First-principles data

Formula	Space group	System	lab value	Theory	Remark	net magnetization [μB/atom]
cubic SrRuO3	-	-	SrRuO3 (orthorhombic distorted perovskite (GdFeO3 type), Pnma): saturation moment per atom = 0.28 μB (high-field magnetization)	r2SCAN	-	0.4
Sm2CN2O2	#164	-	-	HSE12s	-	1.4
MoVSe2Te2	Pm	sheet, 3 layers	-	HSE06	-	0.2
FeCoNi2(11-20)	#164	film thickness 4.9 Å	-	EV93	-	1.5
Zr3Fe2Au	-	thin (101)-oriented layer, approximately 9 Å thick, indexed in the ordered unit cell, with Mn on the outermost Fe sites	-	PBEsol	-	0.4
MoPt6Ni5	-	thin (001)-oriented layer, film thickness ca. 11 Å, Miller indices {110} referred to the underlying tetragonal lattice	-	r2SCAN	-	0.3
FePt5Ni6	#71	-	-	PBEsol	-	0.7
Mn3Ga4(10-11)	#166	film thickness 10.6 Å	-	r2SCAN	-	1.5
CaMnF6(010)	#12	film thickness 11.4 Å	-	r2SCAN+rVV10	-	0.4
VRu4Ge3	#139	-	-	r2SCAN+D3(BJ)-ATM	-	0.1
CoAg	P3m1	(11-20) surface, 6.7 Å film	-	HSE12	doubtful: the cells may be in different spin or electronic states, so their differences needn't come from the stated change	1.0
MnIr4	I4/m	-	-	TASK	not the ground state	0.7
Co6PdNi(11-20)	#156	film thickness 3.8 Å	-	r2SCAN	-	1.7
BaAgCrTe3(010)	#11	film thickness 8.5 Å	-	HSE06	-	0.5
Fe3Ga	-	thin (10-10)-oriented layer, approximately 13 Å thick, with Co on the outermost Fe sites	-	BEEF-vdW	-	1.6
Li2RuBr6	#162	free-standing 2D crystal, 2-layer-thick film	-	r2SCAN+D3(BJ)-ATM	-	0.2
Co2B	#139	-	Co2B (Al2Cu type, I4/mcm): saturation moment per atom = 0.507 μB (bulk magnetic measurements)	r2SCAN	-	0.7
Mg2FeGa3	P63/mmc	(10-10) surface, 9.0 Å film	-	HSE03	-	0.4
CoPt2O6	-	(10-10) film, about 13 Å thick (on the ordered crystal's own axes), with Se for the outermost O	-	HSE03	-	0.4
MgCr5Se8	#216	-	-	TPSS	-	1.1
AgSnMnTe3(001)	#11	film thickness 9.3 Å	-	r2SCAN	-	0.7
Eu2PBr	R-3m	(10-10) surface, 7.3 Å film	-	PBEsol	-	3.5
Mn2Si3Ge	#38	-	-	LDA	-	0.3
ScHfIrCo	#216	-	-	r2SCAN+SOC	-	0.3
Rb2RuCl4Br2	#139	-	-	r2SCAN+SOC	-	0.2
Sr2VInAl2S8	#111	-	-	TASK	-	0.1
GdTe2	P4/nmm	(100) surface, 4.4 Å film	-	r2SCAN	doubtful	2.3
Sc4CoNi3(110)	#123	film thickness 6.6 Å	-	HSE06	-	0.1
VFeCo4B8	#12	-	-	PBEsol	-	0.1
Ir2CoPt(11-20)	#160	film thickness 6.7 Å	-	HSE06	-	0.8
VCo5	#65	-	-	LDA	-	0.5
USn3	Pm-3m	(111) surface, 7.9 Å film	-	PBEsol	not the ground state; doubtful	0.2